| Compound | Space group | Case | Theory | Remark | Result | experiment |
|---|---|---|---|---|---|---|
| NiCo3Fe4 | No. 123 | - | PW91 | - | density of states within about 0.2 eV of the Fermi level 1.045 states/eV per atom; spin polarisation near the Fermi level -71.76 %; largest spin moment on one atom 2.760 μB | - |
| zinc germanium nitride | No. 156 | - | PET-OMAD-S (machine-learned potential) | - | volume 11 Å³ per atom | ZnGeN2 (Pna21): volume 11.40 Å³/atom (diffraction) |
| ordered W0.125Mo0.875N | No. 187 | -2% uniaxial strain parallel to [1-100] | DFT (r2SCAN) | - | calculated band gap 0.0 eV | - |
| dipotassium monofluorophosphate | No. 62 | - | DFT (PBEsol) | doubtful | hole mass (harmonic mean over directions) 3.554 m_e | - |
| iron(II) telluride | No. 225 | - | DFT (LDA) | not the ground state | formation energy 0.4 eV per atom | - |
| strontium nickel tungstate | No. 124 | - | DFT (PBEsol) | not the ground state; doubtful: the average over energy may be far from the value at the Fermi level itself, and can even change the other way | density of states within about 0.4 eV of the Fermi level 0.273 states/eV per atom | - |
| Ti3Pt3Ge2Si | P3m1 | -1% biaxial strain in the (0001) plane | DFT (LDA) | - | calculated band gap 0.8 eV | - |
| NbHfN2 | No. 187 | - | SevenNet-0 (machine-learned potential) | - | bulk modulus 292 GPa | - |
| fluorite-type PtGa2 | Fm-3m | - | WC | - | volume 17 Å³ per atom | volume 17.21 Å³/atom (diffraction) |
| HfSiC2 | No. 187 | - | r2SCAN+rVV10 | - | density 7.366 g/cm³; mean distance to the nearest neighbour 2.010 Å; lattice constant a 3.481 Å; lattice constant c 4.954 Å; mean distance from the Hf site to its 3 nearest neighbours 2.010 Å | - |
| Ga2Fe15Pr2C3 | No. 166 | - | DFT (PBE) | - | formation energy -0.1 eV per atom | - |
| In4AuPt | No. 166 | - | SevenNet-l3i5 (machine-learned potential) | - | volume 24 Å³ per atom | - |
| spinel magnesium orthogermanate | - | - | DFT (PBEsol) | - | hole mass (harmonic mean over directions) 0.891 m_e | - |
| SnHgS2 | No. 187 | - | DFT (r2SCAN) | - | density of states within about 0.2 eV of the Fermi level 0.171 states/eV per atom | - |
| rock-salt strontia | No. 225 | +2% [001] uniaxial strain, lateral dimensions fixed | DFT (PBEsol) | - | calculated band gap 3.1 eV | unstrained SrO (Fm-3m): band gap 5.8 eV |
| HAlSe2 | No. 62 | - | DFT (PBEsol) | - | density 4.001 g/cm³; mean distance to the nearest neighbour 1.935 Å; lattice constant a 14.20 Å; lattice constant b 3.624 Å; lattice constant c 5.996 Å; mean distance from the Se site to its first shell of neighbours 1.888 Å | - |